Calculated properties

DFT (LDA) run on Mn₂PdCo (space group Pmmm) (remark: not the ground state) finished: net magnetic moment μ = 1.40 μB/atom
PBE+U run on GeFe₄O₇ (space group P3) finished: net magnetic moment μ = 0.08 μB/atom
WC run on FeTaS4 (space group P-6m2) finished: net magnetic moment μ = 0.24 μB/atom
revPBE run on SrRuO3 (space group Imma) finished: net magnetic moment μ = 0.38 μB/atom; vs experiment: SrRuO3 (orthorhombic distorted perovskite (GdFeO3 type), Pnma): saturation moment per atom = 0.28 μB (high-field magnetization)
DFT (r2SCAN) run on bcc Fe (space group Im-3m) finished: net magnetic moment μ = 2.63 μB/atom; vs experiment: saturation moment per atom = 2.22 μB (magnetization)
PBE+U run on Na2NiGaF7 (space group Imma) finished: net magnetic moment μ = 0.00 μB/atom
revPBE run on CrTiCN (space group R3m), cell parameters taken from VTiCN finished: net magnetic moment μ = 0.54 μB/atom
DFT (PBE) run on Nb₃Fe₂₀B₆ (space group Fm3̄m) finished: net magnetic moment μ = 1.15 μB/atom
DFT (PBE) run on ScMnB₃C (space group Pbam) finished: net magnetic moment μ = 0.00 μB/atom
revPBE run on FeAu₇ (space group Im3̄m) finished: net magnetic moment μ = 0.41 μB/atom
revPBE run on CuNi₃ (space group Pm3̄m) finished: net magnetic moment μ = 0.39 μB/atom
DFT (PBE) run on Fe5Co2 (space group Fmmm) finished: net magnetic moment μ = 2.27 μB/atom